DFT results

AlInB2N4 in I-42m
functional: r2SCAN meta-GGA
lowest optical phonon at the zone centre (negative if imaginary): 251.4 cm⁻¹
mean electronic relative permittivity: 5.428
long-wavelength refractive index (mean over directions): 2.330
birefringence (extraordinary less ordinary index): 0.064

kesterite-type copper nickel tin sulfide
functional: PBEsol+SOC
net moment: 0.1 μB/atom

GaSc2YN4 in Cmmm, under biaxial strain of -1.6% in the (001) plane
functional: DFT (PBEsol)
remark: without LO-TO splitting
top optical phonon: 626 cm-1

TaAs (tantalum arsenide) in I41md, at p = 12 GPa
functional: DFT (PBEsol)
remark: without LO-TO splitting
top optical phonon: 286 cm-1
experiment: TaAs (I41md): highest zone-centre phonon 261 cm⁻¹ (at room temperature, by polarised Raman scattering, on a single crystal)

V (vanadium) in Fd-3m
functional: AM05
density of states within about 0.2 eV of the Fermi level: 1.426 states/eV per atom

PbHgCu2S4 in I-42m
functional: PET-MAD-S 1.6 (machine-learned potential)
shear modulus (Hill average): 20.72 GPa
Young's modulus (Hill average): 56.17 GPa
elastic constant C11: 79.82 GPa
elastic constant C12: 56.26 GPa
elastic constant C13: 57.47 GPa
elastic constant C33: 82.43 GPa

CsKH2I4 in I422, at 1.5 GPa
functional: DFT (PBEsol)
remark: without LO-TO splitting
top optical phonon: 963 cm-1

Ba2KO6At in R-3
functional: r2SCAN meta-GGA
static permittivity: 13

Al2AuPt3Y2 in P3m1, lattice fixed to that of Y2Pt3NiAl2
functional: r2SCAN meta-GGA
phonon-limited resistivity at 300 K: 19 μΩ cm

PtNb2Ta2 in Cm
functional: PET-OMat-S (machine-learned potential)
energy of formation: -0.3 eV/atom

NiAgRuTa in Pmmm
functional: r2SCAN meta-GGA
density: 12.94 g/cm³
mean distance to the nearest neighbour: 2.621 Å
lattice constant a: 3.541 Å
lattice constant b: 3.865 Å
lattice constant c: 4.207 Å
mean distance from the Ag site to its 12 nearest neighbours: 2.742 Å

Hf2Si (dihafnium silicide) in I4/mcm, uniaxial [110] strain of -2%
functional: r²SCAN+SOC
volume: 18 Å³/atom

HgCu2SiSeS2Te in Cm, uniaxial [100] strain of -1%
functional: SevenNet-l3i5 (machine-learned potential)
volume: 23 Å³/atom

PoSe2 in C2/m
functional: HSE06+D3(BJ)
highest zone-centre vibration of the computed cell: 219.6 cm⁻¹

Ti2SiGeO8 in I-4m2
functional: HSE06 hybrid DFT
computed smallest direct gap: 4.459 eV

W2Ag2CuAl3 in P4mm
functional: DFT (PBEsol)
remark: without LO-TO splitting
top optical phonon: 367 cm-1

AuNaS2 in Pmmm
functional: DFT (PBEsol)
volume: 22 Å³/atom

NiTi2B2 in P4/mbm, lattice fixed to that of Ti2RuB2
functional: DFT (PBEsol)
density of states within about 0.2 eV of the Fermi level: 0.880 states/eV per atom

BeCd4S2Se3 in Imm2
functional: DFT (PBEsol)
mean electron mass: 0.11 m_e

ZnCdSSe in Cm
functional: r2SCAN meta-GGA
volume: 24 Å³/atom

Ag2NaCl3 in Immm
functional: SCAN0
computed smallest direct gap: 4.496 eV

rock-salt tantalum carbide in Fm-3m, under biaxial strain of -1.5% in the (110) plane
functional: MS-PBEl
density of states within about 0.2 eV of the Fermi level: 0.298 states/eV per atom
mean Fermi velocity: 9.907 10⁵ m/s
energy relative to the unstrained cell: 10.37 meV/atom
mean in-plane stress, positive in tension: -10.47 GPa

VTaTi2C2 in Cm
functional: DFT (PBEsol)
volume: 13 Å³/atom

RuMoBaAs2 in I-4m2
functional: DFT (PBEsol)
energy of formation: -0.5 eV/atom

BaSiP2O8 in C2/m, at p = 3 GPa
functional: BEEF-vdW
computed band gap: 5.7 eV

Al2GaIn2N5 in I-4m2
functional: DFT-LDA
volume: 12 Å³/atom

AuPt5 in P4/mmm
functional: r2SCAN meta-GGA
energy of formation: 0.0 eV/atom

CaClI in C2/m, +3% uniaxial strain along [001]
functional: SCAN
computed band gap: 4.6 eV

Sr10MgCd in I4/mmm
functional: DFT (PBEsol)
lowest optical phonon at the zone centre (negative if imaginary): 36.96 cm⁻¹

Sn3Si2Ge in Imm2, under biaxial strain of -1.5% in the (001) plane
functional: r2SCAN meta-GGA
computed smallest direct gap: 0.656 eV

OsRuSe4 in P21/c
functional: r2SCAN meta-GGA
mean distance from Ru to its 6 nearest neighbours: 2.488 Å
mean distance from Os to its 6 nearest neighbours: 2.484 Å

Al2GaBN4 in I-42m, under biaxial strain of -3% in the (001) plane
functional: vdW-DF2
volume: 10 Å³/atom